{"formula": "Ti4MoGeSi2", "sg": "Imm2", "case": "ε_biax = +1.2% in the (001) plane", "xc": "r2SCAN", "atomic volume [A^3/atom]": 15.2}
{"formula": "SrIr3Ga2", "sg": "P6/mmm", "xc": "SG4", "atomic volume [A^3/atom]": 17.5}
{"formula": "GeSb2Se4", "sg": "I-4m2", "xc": "AM05", "atomic volume [A^3/atom]": 25.5}
{"formula": "ZrTi3Co2Ni2Ge4", "sg": "Pm", "case": "pressurized to 6 GPa", "xc": "PBEsol", "atomic volume [A^3/atom]": 13.4}
{"formula": "InSb4Te7", "sg": "P-3m1", "case": "ε_biax = -1.6% in the (0001) plane", "xc": "r2SCAN+D3(BJ)", "atomic volume [A^3/atom]": 31.6}
{"formula": "C10O10Re2", "sg": "C2/c", "xc": "r2SCAN+rVV10", "atomic volume [A^3/atom]": 15.4}
{"formula": "MnRhPd6", "sg": "Fmmm", "xc": "MACE-MPA-0 (machine-learned potential)", "atomic volume [A^3/atom]": 15.2}
{"formula": "HfZrSn2O8", "sg": "Pm", "xc": "r2SCAN", "atomic volume [A^3/atom]": 11.7}
{"formula": "BaCa2Ag2Ga2", "sg": "R-3m", "xc": "PET-OMat-S (machine-learned potential)", "atomic volume [A^3/atom]": 28.9}
{"formula": "hexagonal C40 TiSi2", "case": "+1.5% uniaxial strain parallel to [1-100]", "xc": "PBEsol", "atomic volume [A^3/atom]": 14.0, "lab value": "unstrained TiSi2 (Fddd): volume = 14.14 Å³/atom (diffraction)"}
{"formula": "NbMoN2", "sg": "P-6m2", "xc": "r2SCAN", "atomic volume [A^3/atom]": 10.5}
{"formula": "Cd3MgS2Se2", "sg": "Cmmm", "case": "-0.5% uniaxial strain parallel to [010]", "xc": "PBEsol", "atomic volume [A^3/atom]": 20.5}
{"formula": "PdNi2Sn", "sg": "P4/mmm", "xc": "PET-OMat-S (machine-learned potential)", "atomic volume [A^3/atom]": 14.2}
{"formula": "zircon-type LaVO4", "xc": "PBEsol", "atomic volume [A^3/atom]": 15.0, "lab value": "LaVO4 (P21/c): volume = 13.90 Å³/atom (293 K, diffraction)"}
{"formula": "SiPb", "sg": "I-4m2", "xc": "SCAN", "atomic volume [A^3/atom]": 23.8}
{"formula": "CuSbN2", "sg": "I-42d", "xc": "vdW-DF2", "atomic volume [A^3/atom]": 14.9}
{"formula": "CaSnS3", "sg": "Pm-3m", "case": "pressurized to 12 GPa", "xc": "r2SCAN", "atomic volume [A^3/atom]": 21.4}
{"formula": "Pd4LiAg2", "sg": "Immm", "xc": "r2SCAN", "atomic volume [A^3/atom]": 15.3}
{"formula": "Mg2PdO3", "sg": "Immm", "xc": "PBEsol", "atomic volume [A^3/atom]": 10.0}
{"formula": "TaV2C2", "sg": "R-3m", "xc": "r2SCAN", "atomic volume [A^3/atom]": 11.1}
{"formula": "HfZrCu2Ga2", "sg": "P-6m2", "case": "-1% uniaxial strain parallel to [0001]", "xc": "MACE-MPA-0 (machine-learned potential)", "atomic volume [A^3/atom]": 16.3}
{"formula": "NOCl", "sg": "Pnma", "case": "pressurized to 2 GPa", "xc": "HSE06+D3", "atomic volume [A^3/atom]": 16.7}
{"formula": "Ti3Si4C7", "sg": "R3m", "case": "+1.6% biaxial strain in the (0001) plane", "xc": "SevenNet-l3i5+D3(BJ) (machine-learned potential)", "atomic volume [A^3/atom]": 11.5}
{"formula": "Zr3HfCN3", "sg": "P4/mmm", "xc": "vdW-DF2", "atomic volume [A^3/atom]": 13.0}
{"formula": "Hf3Zr3VBi2", "sg": "P-62m", "xc": "PET-OMat-S (machine-learned potential)", "atomic volume [A^3/atom]": 22.7}
{"formula": "HfPdPb", "sg": "F-43m", "xc": "PBEsol", "atomic volume [A^3/atom]": 21.5}
{"formula": "Pt3Pd2Cu", "sg": "P-3m1", "xc": "vdW-DF3-opt2", "atomic volume [A^3/atom]": 14.6}
{"formula": "Xe", "sg": "Fm-3m", "xc": "PBEsol+D3(BJ)-ATM+SOC", "atomic volume [A^3/atom]": 54.8}
{"formula": "C16H30Si2", "sg": "P-1", "xc": "r2SCAN+D3(BJ)", "remark": "doubtful: two programs disagree under rVV10", "atomic volume [A^3/atom]": 9.0, "lab value": "volume = 9.78 Å³/atom (178 K, diffraction)"}
{"formula": "Ta4VW", "sg": "Pmma", "xc": "r2SCAN", "atomic volume [A^3/atom]": 16.9}
{"formula": "AuCu3Sn4", "sg": "C2/m", "case": "-2.4% biaxial strain in the (100) plane", "xc": "PBEsol", "atomic volume [A^3/atom]": 18.8}
{"formula": "BaIrSn", "sg": "P4/nmm", "xc": "r2SCAN", "atomic volume [A^3/atom]": 28.7}